DFT results

When WAsO₄ (Pna2₁) is calculated with r²SCAN+rVV10, the mean atomic volume is 12.9 Å³/atom. We ran DFT-r2SCAN on LiMg₂V₃Fe₂Ir₄ (P3̄m1) and found that its mean atomic volume is 13.4 Å³/atom. We ran DFT-r2SCAN on ThFe₂GaC (Cmcm) and found that its mean atomic volume is 15.5 Å³/atom. When MgTe (I-43m) is calculated with r²SCAN+rVV10, the mean atomic volume is 41.9 Å³/atom. As measured, MgTe (P63mc) has a volume of 32.42 Å³/atom (diffraction).